When GaS (3-layer polytype, R-3m) is measured, the band gap is 2.55 eV (film, room-temperature photoluminescence). At the r²SCAN level, GaS (R-3m) (+1.2% uniaxial strain along [11-20]) shows a theoretical band gap of 1.97 eV.
At the r²SCAN level, RbCd4P2As (#166) shows a theoretical band gap of 0.27 eV.
Experiment gives unstrained ZnO (zinc blende, F-43m) a band gap of 3.27 eV. According to HSE, ZnO (F-43m) (+2.25% shear strain between [110] and [001]) has a theoretical band gap of 2.36 eV.
At the r²SCAN level, WCrNi (Imma) (+1% biaxial strain in the (010) plane) shows a theoretical band gap of 0.00 eV.
At the DD-RSH-CAM level, post-aragonite CaCO3 (#59) (2 GPa) shows a theoretical band gap of 8.70 eV.
At the r2SCAN+rVV10 level, Ca3Ag2Sn2As4 (#164) ((0001) biaxial strain, ε = +1%) shows a theoretical band gap of 0.00 eV.
At the HSE level, Sr2Au2InGa5 (#5) (at the lattice parameters of Sr2Zn2InGa5) shows a theoretical band gap of 0.00 eV.
According to HSE, MgHg2Zn3Te6 (#25) (2 GPa) has a theoretical band gap of 1.47 eV.
Measurements on Li (phase not stated) find a band gap of 0 eV (a metal, no gap). At the rMS-RPBEl level, Li (#139) shows a theoretical band gap of 0.00 eV.
At the HSE level, WCo3 (#187) (remark: doubtful: it relaxed to a cell whose proportions differ from the given one's by over 8%) shows a theoretical band gap of 0.00 eV.
Measurements on unstrained La2O3 (P-3m1) find a band gap of 6.0 eV (indirect, approximate). According to r2SCANh, A-La2O3 (under +3.6% shear between [11-20] and [1-100]) has a theoretical band gap of 5.03 eV.
According to HSEsol, Hf3Mn2Ag (#123) (5 GPa) has a theoretical band gap of 0.00 eV.
According to BEEF-vdW, NbRuFeIn (F-43m) has a theoretical band gap of 0.00 eV.
In experiments on NpSn3 (Pm-3m), the band gap is 0 eV (a metal, no gap). At the HSE level, NpSn3 (#221) shows a theoretical band gap of 0.00 eV.
According to HSE06@PBE, HfWO5 (#12) has a theoretical band gap of 3.77 eV.
According to evGW0@r2SCAN, NSe (#14) has a theoretical band gap of 2.21 eV.
At the HSE level, Ta5W3 (#155) shows a theoretical band gap of 0.00 eV.
At the PBEsol+DMFT level, PdCoFe4 (#123) shows a theoretical band gap of 0.00 eV.
At the rev-vdW-DF2 level, C6H6BIO2 (#2) shows a theoretical band gap of 3.38 eV.
At the HISS+SOC level, C16H12N2O8PtS4 (#2) (8 GPa) shows a theoretical band gap of 2.07 eV.
At the PBEsol+DMFT level, FeCo3Ni (#11) shows a theoretical band gap of 0.00 eV.
According to optB88-vdW, BaCuZnGe2 (#119) has a theoretical band gap of 0.00 eV.
At the GW (G₀W₀@r2SCAN) level, Sr2ScAuO6 (#225) shows a theoretical band gap of 3.56 eV.
According to HSE, Mg2Ti4CN (#164) (-3% axial strain in the [0001] direction) has a theoretical band gap of 0.00 eV.
According to GGA-PBEsol, WTiCo8Al2 (#156) has a theoretical band gap of 0.00 eV.
At the AM05 level, Mg2HfPO6 (#146) shows a theoretical band gap of 0.00 eV.
At the GGA-PBEsol level, Ga2AlAs3 (Cmc21) shows a theoretical band gap of 0.83 eV.
According to r²SCAN, Rb2CoF4 (#139) (+2% strain along the [110] axis, no transverse cell relaxation) (remark: doubtful) has a theoretical band gap of 0.00 eV.
At the MS-PBEl level, HfNb2MoC4 (#12) (+0.75% axial strain in the [001] direction) shows a theoretical band gap of 0.00 eV.
In experiments on unstrained InN (wurtzite, P63mc), the band gap is 0.69 eV (298 K). According to r²SCAN, wurtzite InN (P63mc) (+1.5% biaxial strain in the (0001) plane) (remark: doubtful: the gap is so narrow that the bands may be crossed or inverted) has a theoretical band gap of 0.05 eV.
At the HSE level, Li2Ni3As (#166) shows a theoretical band gap of 0.00 eV.
At the evGW@r2SCAN level, Ga3B2As4Sb (Cm) shows a theoretical band gap of 1.31 eV.